Simulation summary

Calculations on FeSn₂ in #70 (no spin) with r2SCAN yield a density of states within about 0.4 eV of the Fermi energy of 0.955 states/eV per atom.
With PBEsol, we obtain for Cr7Ir in P4/mmm (remark: doubtful) a B0 of 243 GPa.
Calculations on delafossite CuO₂Sc in #166 (+4.5% biaxial strain in the (0001) plane, other dimensions held) with HSE06 yield a mean NN distance of 1.942 Å, a shortest Sc nearest-neighbour distance of 2.185 Å and a longest Sc–neighbour distance in the first coordination sphere of 2.185 Å.
Calculations on BiTiZr₆ in #147 with PBEsol yield a volume of 21.7 Å3/atom.
With optB86b-vdW, we obtain for K₂LiSb in #63 a volume of 34.9 Å3/atom.
Calculations on Cs₂F₆NaSb in #225 with HSE06 yield a volume of 19.2 Å3/atom.
With PBEsol, we obtain for C₁₂Hf in #225 (on the lattice of HfB12) a density of states within about 0.4 eV of the Fermi energy of 0.429 states/eV per atom.
Calculations on Nb₂O₉Pb₃Sn in #164 with PBEsol+DMFT yield a largest paramagnetic-state d-shell local moment at long times of 0.366 μ_B, a largest instantaneous d-shell moment m_inst of 1.499 μ_B and a quasiparticle mass enhancement of 1.370.
Calculations on BrCsF₂ in #194 with SOGGA11-X yield a calculated Eg (direct) of 7.092 eV.
With r2SCAN+rVV10, we obtain for InSbSe₄ in #12 (remark: doubtful: it includes the strain energy of another functional's geometry) an E_f of -0.26 eV/atom.
Calculations on Ca₂O₅Ti₂ in #123 with PBEsol+SOC yield a density of states within about 0.2 eV of the Fermi energy of 0.360 states/eV per atom.
With HSE06, we obtain for Al₂As₃In₅Sb₄ in #160 (on the lattice of Ga5Al2As3Sb4) a calculated Eg (direct) of 0.538 eV.
With PBEsol, we obtain for As₂Cu₂Sn in #122 (on the lattice of Cu2GeAs2) a reflectivity R(λ = 589 nm) of 57.34 %, a n(589 nm) of 5.346, an extinction coefficient at 589 nm of 3.140, a n(193 nm) of 1.370 and an extinction coefficient at 193 nm of 2.448.
With PBEsol, we obtain for O₈Ta₂TiV in #65 a volume of 11.0 Å3/atom.
Calculations on LaNa₂Se₄Y in #10 with r2SCAN yield a volume of 27.0 Å3/atom.
With vdW-DF-cx, we obtain for Mg₂PbTe₄Zn in #8 (remark: doubtful: this method may have relaxed the cell to another structure than the given one) an electron band mass of 0.65 m_0.
Calculations on IrMo₄Ni₂Rh in #123 with PBEsol yield a density of states within about 0.2 eV of the Fermi energy of 0.902 states/eV per atom, a shear modulus (VRH average) of 124.0 GPa, a Hill-averaged Young's modulus of 325.3 GPa, a second-order elastic constant C11 of 368.0 GPa, a second-order elastic constant C12 of 262.6 GPa and a second-order elastic constant C13 of 227.3 GPa.
With rVV10, we obtain for GeMn₂Rh₃ in #164 (remark: without LO-TO splitting) a highest-frequency Γ mode without LO–TO splitting of 245 cm⁻¹.
Calculations on Ag₄SrZn in #187 with HSE06 (remark: without LO-TO splitting) yield a highest-frequency Γ mode without LO–TO splitting of 179 cm⁻¹.
Calculations on FeLaO₃ in #74 (-0.8% biaxial strain in the (001) plane) with r2SCAN yield an a of 5.493 Å, a unit cell dimension b of 7.809 Å, a length of lattice vector c of 5.637 Å, a mass density of 6.668 g/cm3, a mean NN distance of 2.078 Å and a shortest La nearest-neighbour distance of 2.374 Å. As measured, unstrained FeLaO3 (perovskite, Pnma) has a density of 6.631 g/cm³ (from unit-cell volume).
With HSE06, we obtain for InOSc₃ in #221 (+0.5% uniaxial strain along [111]) a calculated energy gap of 0.00 eV.
Calculations on Sr2HfPbSe6 in P4mm with PBEsol yield a density of states within about 0.2 eV of the Fermi energy of 0.403 states/eV per atom.
With vdW-DF2, we obtain for AsB₄BiSb₂ in #38 a volume of 19.1 Å3/atom.
With SCAN+rVV10, we obtain for AuCuInPd in #47 (at 3 GPa) a density of states within about 0.2 eV of the Fermi energy of 0.356 states/eV per atom and a mean Fermi velocity ⟨vF⟩ of 7.857 10⁵ m/s.
Calculations on Ca2WSeO8 in P2/c (+2.25% uniaxial strain along [100], other dimensions held) with PET-OMAD-S+D3(BJ) (machine-learned potential) yield an elastic strain energy of 2.822 meV atom⁻¹ and an axial stress under uniaxial loading (tensile positive) of 3.223 GPa.
With PET-OMat-S (machine-learned potential), we obtain for C₄Nb₃Ti₃ in #156 an E_f of -0.57 eV/atom.
With HSE06+D3, we obtain for paraguanajuatite (Bi₂Se₃) (-1% uniaxial strain along [11-20]) a length of lattice vector c of 29.62 Å, a mass density of 7.500 g/cm3, a mean NN distance of 2.879 Å, a shortest Se nearest-neighbour distance of 2.833 Å, a longest Se–neighbour distance in the first coordination sphere of 3.066 Å and an average lateral strain of 0.312 %. When unstrained Bi2Se3 (R-3m) is measured, the density is 7.27 g/cm³ (solid at its melting point). When unstrained Bi2Se3 (rhombohedral, R-3m) is measured, a = 4.14, c = 28.701 Å (300 K, hexagonal setting, powder XRD).
With PET-OMat-S (machine-learned potential), we obtain for CeFS in #194 a volume of 19.0 Å3/atom. When CeFS (P4/nmm) is measured, the volume is 18.45 Å³/atom (diffraction).
With rSCAN, we obtain for NiAs-type SeTi in #194 (at 3 GPa) a volume of 16.7 Å3/atom. Measurements on SeTi (P63/mmc) at ambient pressure find a volume of 17.06 Å³/atom (diffraction).
Calculations on Ag₂AsCuSe₄ in #39 with PET-MAD-S 1.6 (machine-learned potential) yield a B0 of 46 GPa.
Calculations on Pd₂Si₄VZr in #47 with PET-OMAD-S (machine-learned potential) yield a shear modulus (VRH average) of 42.53 GPa, a Hill-averaged Young's modulus of 117.3 GPa, a Poisson's ratio (Hill) of 0.379, a polycrystalline P-wave velocity of 5.642 km s⁻¹, a transverse sound velocity vt of the polycrystalline aggregate of 2.491 km s⁻¹ and a Debye temperature from elastic wave velocities of 346.1 K.
With r2SCAN, we obtain for F₆KRuTl in #216 a near-EF spin polarization of -100 % and a largest local spin magnetic moment μ_spin of 1.544 μ_B.